Computed values

formula & space group & case & experiment & method & remark & result \\
\hline
CsCuAs & No. 12 & -1% (100) biaxial strain & - & HSE06 hybrid DFT & - & computed band gap 0.00 eV \\
Mn₂CrSe₄ & No. 111 & - & - & rev-vdW-DF2 & doubtful: the run may have ended in a false, metastable or unconverged electronic or spin state & volume 23.9 Å³/atom \\
tetragonal CHN & No. 107 & P = 1 GPa & - & rVV10 & doubtful & hole mass (harmonic mean over directions) 2.363 m_e \\
YTi₂Co₂ & No. 139 & - & - & r2SCAN meta-GGA & - & density of states within about 0.2 eV of the Fermi level 0.762 states/eV per atom \\
LaLuAl₂O₆ & No. 123 & - & - & SCAN & - & computed band gap 3.70 eV \\
Pt₄NiAg & No. 123 & FM spin arrangement & - & r2SCAN meta-GGA & - & formation energy -0.06 eV/atom \\
Ca2AsI & P3m1 & - & Ca2AsI (R-3m): volume = 31.10 Å³/atom (diffraction) & GGA-PBEsol & - & volume 33.3 Å³/atom \\
Co₂Pt & No. 164 & +2% (0001) biaxial strain, out-of-plane dimension fixed & - & GGA-PBEsol & doubtful & magnetocrystalline anisotropy (positive for an easy axis) 0.006 meV/atom; magnetocrystalline anisotropy per volume (positive for an easy axis) 0.075 MJ/m³ \\
BaLaPt & P4/nmm & - & - & r2SCAN meta-GGA & - & formation energy -0.82 eV/atom \\
1T-silicon ditelluride & - & ε_[112̄0] = +1.5%, uniaxial & - & HISS & - & computed band gap 0.00 eV \\
Ge2H4O2SSe & Pc & - & - & r²SCAN+D3(BJ) & - & hole mass (harmonic mean over directions) 1.034 m_e \\
BaSr3O3 & Imm2 & -1% biaxial strain in the (001) plane & - & MACE-MPA-0 (machine-learned potential) & - & energy relative to the unstrained cell 0.621 meV/atom; mean in-plane stress, positive in tension -0.345 GPa \\
Y2ScGaN4 & Pmmm & - & - & r2SCAN meta-GGA & - & lattice constant a 3.327 Å; lattice constant b 4.678 Å; lattice constant c 6.605 Å; density 5.630 g/cm³; mean distance to the nearest neighbour 2.332 Å \\
Sr₂NiPtO₆ & No. 164 & - & - & CHGNet 0.3.0+D3(BJ) (machine-learned potential) & without LO-TO splitting & highest zone-center phonon 666 cm-1 \\
PdAuAl2 & P-3m1 & - & - & GGA-PBEsol & doubtful: the cell is unstable against strain in DFT & elastic constant C11 112.1 GPa; elastic constant C12 131.8 GPa; elastic constant C13 106.2 GPa; elastic constant C44 60.67 GPa \\
Cr₈Co & No. 139 & +4.5% (001) biaxial strain & - & MS0 & - & magnetic moment 0.31 μB/atom \\